Simulation summary

disodium tungstate [I-42m] was studied in GGA-PBEsol (remark: without LO-TO splitting), where its highest Γ-point phonon frequency equals 923 cm-1. Experiment gives Na2WO4 (cubic spinel, Fd-3m) a highest zone-centre phonon of 930 cm⁻¹ (ceramic, Raman spectroscopy).
La5YCl6 [Cm] was studied in r²SCAN+D3(BJ), where its N(E) within ~0.4 eV of EF equals 0.697 states/eV per atom and its highest Γ-point phonon frequency of the simulation cell equals 250.9 cm-1.
InS [R-3m] (-3% biaxial strain in the (0001) plane) was studied in rev-vdW-DF2, where its calculated band-gap energy equals 1.09 eV. In experiments on unstrained InS (orthorhombic, Pnnm), the band gap is 1.9 eV.
Zn2SnTe2Se2 [P2] (at p = 6 GPa) was studied in HSE, where its calculated band-gap energy equals 0.49 eV.
inverse perovskite Ti3InN (uniaxially strained by +3% along [001]) was studied in SG4, where its total energy per atom referenced to zero strain equals 0.410 meV per atom and its applied uniaxial stress (σ > 0 for tension) equals 1.823 GPa.
InGa3Al2Sb6 [P3m1] was studied in r²SCAN, where its lowest optical-branch frequency at the BZ center (negative for an imaginary mode) equals 27.76 cm-1, its directionally averaged lattice thermal conductivity κL at 300 K equals 15.75 W m⁻¹ K⁻¹, its lattice thermal conductivity perpendicular to the c axis at 300 K equals 18.75 W m⁻¹ K⁻¹ and its κl,avg (300 K, no isotope scattering) equals 15.99 W m⁻¹ K⁻¹.
Within HSE, TiNbSnC [P6_3mc] (with the lattice vectors of TiNbGaC) is found to have a N(E) within ~0.2 eV of EF of 0.377 states/eV per atom.
Within r²SCAN, LaBi2O4Br [P4/mmm] is found to have a formation enthalpy of -2.15 eV per atom.